First-principles data

Task: estimate the DFT-PBE result for CrCuO2 (R-3m).
Answer: largest atom-resolved magnetic moment 2.33 μB, magnetic polarization J 0.00 T and energetic preference for ferromagnetism over the lowest-lying alternative ordering -40 meV per magnetic atom
As measured, it has an ordered moment of 2.8 μB (single crystal, for Cr, 5 K, neutron diffraction).

Q: What does DFT-r2SCAN give for Be4FeMn (F-43m)?
A: The formation energy from the elements is -0.2 eV per atom.

Task: estimate the DFT-r2SCAN result for LaSbZr (I4/mmm).
Answer: G 36 GPa and elastic modulus (E) 94 GPa

Q: What does r2SCAN+rVV10 give for Cl8Mn7 (R3m) (remark: the magnetic order is undecided)?
A: The largest atom-resolved magnetic moment is 4.14 μB, the magnetic polarization J is 0.10 T and the energetic preference for ferromagnetism over the lowest-lying alternative ordering is -146 meV per magnetic atom.

Task: estimate the DFT-PBE result for InKS6Sn2 (P-31m).
Answer: net magnetization 0.0 μB per atom

Task: estimate the r2SCAN+rVV10 result for AlKNi2O6 (R-3).
Answer: bulk modulus K 80 GPa

Q: What does r2SCAN linear response, Monte Carlo give for CsCoO2 (C2/c) (transition: Néel)?
A: The T_N (linear response) is 513 K.
In experiments on CsCoO2 (Cmce), the Néel temperature is 423.7 K (by muon-spin relaxation).

Task: estimate the DFT-r2SCAN result for F11KMgZr2 (P1).
Answer: volume per atom 14 Å³/atom

Q: What does DFT-r2SCAN give for KPt2Zn2 (I4/mmm)?
A: The bulk modulus K is 86 GPa.

Q: What does DFT-HSE06 give for Ag2Li7P6Y3 (P31m)?
A: The theoretical band gap is 0.9 eV.

Task: estimate the DFT-HSE06 result for Ba3KMgSb3 (Pm).
Answer: volume per atom 40 Å³/atom

Q: What does PBE+D3 give for F4O2P2 (P21/m)?
A: The volume per atom is 17 Å³/atom.

Q: What does r2SCAN+rVV10 give for MnPZn (P4/nmm)?
A: The net magnetization is 0.0 μB per atom.

Task: estimate the r2SCAN+rVV10, quasi-harmonic to first order result for Ba(OH)2·H2O (Pm).
Answer: r²SCAN orientation-averaged coefficient of linear thermal expansion at room temperature 27.5 ×10⁻⁶ K⁻¹ and thermodynamic Gruneisen parameter γth at room temperature from the r2SCAN meta-GGA 1.48

Task: estimate the DFT-r2SCAN result for Ag2BaGe2 (P4/nmm).
Answer: ρ_calc 7.15 g/cm^3, E_compound − E_competing phases 95 meV/atom, energy of cohesion 3.39 eV per atom and N(EF) 0.45 per eV per atom

Task: estimate the DFT-HSE06 result for LaLiS2 (Cmmm).
Answer: net magnetization 0.0 μB per atom

Task: estimate the DFT-PBE result for Gd2Pd4InSn (P4/mmm).
Answer: largest atom-resolved magnetic moment 6.97 μB, magnetic polarization J 0.00 T, abs((N_↑ − N_↓)/(N_↑ + N_↓)) at EF 1 % and energetic preference for ferromagnetism over the lowest-lying alternative ordering -3 meV per magnetic atom

Q: What does DFT-r2SCAN give for Au2Cs4Pt (I-42d)?
A: The net magnetization is 0.0 μB per atom.

Task: estimate the DFT-r2SCAN result for H3NaSi (R3m).
Answer: volume per atom 18 Å³/atom

Task: estimate the DFT-r2SCAN result for IrLaO3 (Cmcm).
Answer: G 74 GPa and elastic modulus (E) 197 GPa

Q: What does r2SCAN+rVV10 give for I2Sr2Te (R-3m)?
A: The formation energy from the elements is -2.0 eV per atom.

Q: What does DFT-HSE06 give for AsBaLiP6 (P-1)?
A: The theoretical Eg^dir is 2.35 eV.

Task: estimate the DFT-r2SCAN result for Co3Mn8Pt5 (Pm-3m).
Answer: formation energy from the elements -0.5 eV per atom

Q: What does DFT-r2SCAN give for B2CRh2U (I4/mmm) (remark: the magnetic order is undecided)?
A: The largest atom-resolved magnetic moment is 1.99 μB, the magnetic polarization J is 0.00 T, the abs((N_↑ − N_↓)/(N_↑ + N_↓)) at EF is 0.0 % and the energetic preference for ferromagnetism over the lowest-lying alternative ordering is 0.0 meV per magnetic atom.

Task: estimate the r2SCAN+rVV10 result for Hg2PrTe4Tl (P-3m1).
Answer: volume per atom 36 Å³/atom

Task: estimate the r2SCAN+U result for CoF4 (P2/c) (element: Li).
Answer: average Li intercalation voltage 6.90 V and Li intercalation capacity 97 mAh/g

Q: What does DFT-r2SCAN give for Li6LuSb3 (R-3m)?
A: The formation energy from the elements is -0.8 eV per atom.

Task: estimate the r2SCAN+rVV10 result for TlAuTe4 (P2/c).
Answer: formation energy from the elements -0.1 eV per atom

Q: What does DFT-r2SCAN give for AgCl6Cs2Fe (Fm-3m)?
A: The volume per atom is 27 Å³/atom.

Task: estimate the r2SCAN+rVV10, under hydrostatic pressure result for BrI4KSr2 (I4/mcm).
Answer: hydrostatic bulk modulus 19 GPa

Task: estimate the DFT-PBE result for ZnP2O6 (I-42m).
Answer: ρ_calc 2.13 g/cm^3, E_compound − E_competing phases -47 meV/atom and energy of cohesion 4.99 eV per atom
In experiments on ZnP2O6 (amorphous), the density is 2.88 g/cm³ (melt-quenched glass).

Q: What does DFT-r2SCAN give for CuMgO2 (Pmma)?
A: The ρ_calc is 5.27 g/cm^3, the E_compound − E_competing phases is 34 meV/atom and the energy of cohesion is 4.65 eV per atom.